Formula  Space group  Case  Functional  Volume [A^3/atom]  observed
tetragonal NbPO5  P4/nmm  +1.6% (100) biaxial strain  DFT (PBEsol)  12.4  unstrained NbPO5 (P4/n): volume = 11.97 Å³/atom (diffraction)
trigonal Al6P3AsSb2  P3m1  -  r2SCAN meta-GGA  23.7  -